crystal & symmetry & case & theory & remark & result & lab value \\
\hline
CdTe & Fm-3m & on the lattice of MnTe & rSCAN & - & DOS within ~0.2 eV of EF 0.338 states/eV per atom; average electron speed at the Fermi level 5.652 10⁵ m/s & - \\
VNbC2 & R-3m & - & PET-OMAD-S (machine-learned potential) & - & average volume per atom 9.9 Å³ per atom & - \\
Rb₃TiF₇ & P4/mbm, tetragonal & -1% uniaxial strain along [100] & PBE & - & average volume per atom 18.9 Å³ per atom & unstrained Rb3TiF7 (P4/mbm): volume = 18.28 Å³/atom (diffraction) \\
strontium aluminum tantalate & P4/mmm, tetragonal & +2.4% shear strain between [001] and [100] & revPBE & - & theoretical electronic band gap 1.14 eV & - \\
ruthenium diboride & Fddd, orthorhombic & - & PBE & - & Hill-averaged shear modulus GH 182.8 GPa; Hill-averaged Young's modulus 455.3 GPa; Poisson's ratio (Voigt–Reuss–Hill average) 0.245; polycrystalline longitudinal elastic wave velocity vl 8.458 km s⁻¹; aggregate shear-wave velocity VS 4.914 km s⁻¹; Debye temperature derived from elastic moduli 781.2 K & RuB2 (Pmmn): Young's modulus = 366 GPa (polycrystal, nanoindentation); RuB2 (orthorhombic layered, puckered boron honeycomb, Pmmn): Debye temperature = 720 K (calorimetric, low-temperature heat capacity) \\
ZrTiSnSe6 & - & sheet, -1.2% biaxial strain in its plane & PBE & - & ionization potential 5.58 eV & - \\
Ga₄AlAs₅ & Cm, monoclinic & on the lattice of Ga4AlP5 & HSE06@PBE & - & theoretical direct gap Eg,dir 2.263 eV & Al0.2Ga0.8As (alloy, F-43m): band gap = 1.76 eV (film, low temperature, -400 mV bias, photocurrent onset) \\
ilmenite-type MnGeO3 & R-3 & - & SCAN & - & maximum site-projected spin moment 4.397 μ_B & ordered moment = 4.6 μB (for Mn, 4.2 K, time-of-flight neutron powder diffraction) \\
Bi2RuFeO6 & R3 & - & CHGNet 0.3.0 (machine-learned potential) & - & Hill-averaged shear modulus GH 22.00 GPa; Hill-averaged Young's modulus 59.97 GPa; elastic stiffness coefficient c11 130.2 GPa; elastic stiffness coefficient c12 89.64 GPa; elastic stiffness coefficient c13 49.42 GPa; elastic stiffness coefficient c33 73.99 GPa & - \\
GaAlSeS & P3m1 & - & MACE-MPA-0+D3(BJ) (machine-learned potential) & - & ΔEf -0.72 eV/atom & - \\
Ni₂Pt₂GeSi₃ & Pm, monoclinic & at 10 GPa & PET-MAD-S 1.6 (machine-learned potential) & - & average volume per atom 13.2 Å³ per atom & - \\
TaPtS₄ & P2/m, monoclinic & - & PBE & doubtful: it includes the strain energy of another functional's geometry & ΔEf -0.58 eV/atom & - \\
TaNb2W3C5 & Cm & - & PBE & - & DOS within ~0.4 eV of EF 0.392 states/eV per atom & - \\
NbOs₂Al & Fm-3m, cubic & - & r2SCAN+rVV10 & - & ΔEf -0.54 eV/atom & - \\
BaMgSe₂ & R-3m, rhombohedral & - & PBE & - & theoretical electronic band gap 1.78 eV & - \\
Ta3CN2 & Ima2 & - & PBEsol & - & average volume per atom 11.5 Å³ per atom & - \\
NiTi₂ & Fm-3m, cubic & - & PBEsol & - & DOS within ~0.2 eV of EF 1.768 states/eV per atom & - \\
GaInAsSb & P3m1, trigonal & - & LDA & - & density 5.728 g cm⁻³; mean nearest-neighbour (NN) spacing 2.530 Å; cell length a 4.261 Å; cell parameter along the c axis 7.028 Å; mean distance between the indium site and the 4 closest atoms 2.662 Å & - \\
Hf₂AuCuSi₄ & P-4m2, tetragonal & - & PBEsol & - & density 9.741 g cm⁻³; mean nearest-neighbour (NN) spacing 2.608 Å; cell length a 3.711 Å; cell parameter along the c axis 9.034 Å; mean distance between the hafnium site and the 12 closest atoms 2.857 Å & - \\
orthorhombic CaCl2 & Pnnm & - & rSCAN & doubtful: it includes the strain energy of another functional's geometry & ΔEf -2.71 eV/atom & formation enthalpy = -796 kJ/mol (CaCl2 type) \\
Sn₄Ge₉Si₃ & Cm, monoclinic & -3% biaxial strain in the (100) plane & PBEsol & - & theoretical electronic band gap 0.00 eV & - \\
spinel MgRh₂O₄ & - & - & PBE & doubtful & static relative permittivity 10.8 & - \\
Ca2BiTaO6 & I4/m & - & PBE & - & electron band mass 0.66 m_0 & - \\
lanthanum chromite & Pnma, orthorhombic & spins alternating (001) planes & HSE06 & - & net magnetic moment μ 0.00 μB per atom & - \\
SnPtS4 & - & sheet & BLYP & - & theoretical electronic band gap 1.24 eV & - \\
GeSi₁₁ & C2, monoclinic & - & PBE & - & hole effective mass (harmonic mean over directions) 0.210 m_0 & - \\
hafnium silicate & Cmmm, orthorhombic & +2.4% biaxial strain in the (001) plane & PBE & - & frequency of the lowest Γ-point optical mode (negative values denote imaginary frequencies) 161.0 cm-1 & - \\
CdSeMoO₆ & - & 2D form, +1% biaxial strain in its plane & r2SCAN & - & CBM depth below vacuum 5.13 eV & - \\
PbGe₂Te₃ & P-3m1, trigonal & - & PBE & - & frequency of the lowest Γ-point optical mode (negative values denote imaginary frequencies) -62.11 cm-1 & - \\
TaNbN₂ & P-6m2, hexagonal & - & PET-MAD-S 1.6 (machine-learned potential) & - & elastic stiffness coefficient c44 186.5 GPa; Poisson's ratio (Voigt–Reuss–Hill average) 0.211; polycrystalline longitudinal elastic wave velocity vl 6.543 km s⁻¹; aggregate shear-wave velocity VS 3.960 km s⁻¹; Debye temperature derived from elastic moduli 592.6 K & - \\
NaTaSO₂ & P4/mmm, tetragonal & -1% biaxial strain in the (110) plane & GW (G0W0 from PBE) & - & theoretical electronic band gap 2.25 eV & - \\
1T-tin diselenide & P-3m1, trigonal & - & GW (G0W0 from PBE) & - & theoretical direct gap Eg,dir 1.304 eV & smallest direct gap = 1.62 eV (CdI2 type (C6), direct transition, optical absorption) \\